{"compound": "Li7AsF4", "space_group": "I4/mmm", "method": "DFT-r2SCAN", "volume [Å³ per atom]": 10.6}
{"compound": "Li2SiO3", "space_group": "Cmc21", "observed": "volume = 9.84 Å³/atom (diffraction)", "method": "r2SCAN+rVV10", "volume [Å³ per atom]": 9.6}
{"compound": "Mg2CdAs2", "space_group": "P3m1", "method": "DFT-HSE06", "volume [Å³ per atom]": 21.8}
{"compound": "CaFeSiO4", "space_group": "Imma", "method": "r2SCAN+U", "volume [Å³ per atom]": 11.0}
{"compound": "ScAlSi", "space_group": "F-43m", "method": "DFT-r2SCAN", "volume [Å³ per atom]": 18.8}
{"compound": "LiTlGeCl4", "space_group": "Cc", "method": "DFT-r2SCAN", "volume [Å³ per atom]": 26.9}
{"compound": "MnZr2N3", "space_group": "Immm", "method": "DFT-r2SCAN", "volume [Å³ per atom]": 11.1}
{"compound": "Pt3Bi4Te2", "space_group": "P31m", "method": "rev-vdW-DF2", "volume [Å³ per atom]": 26.7}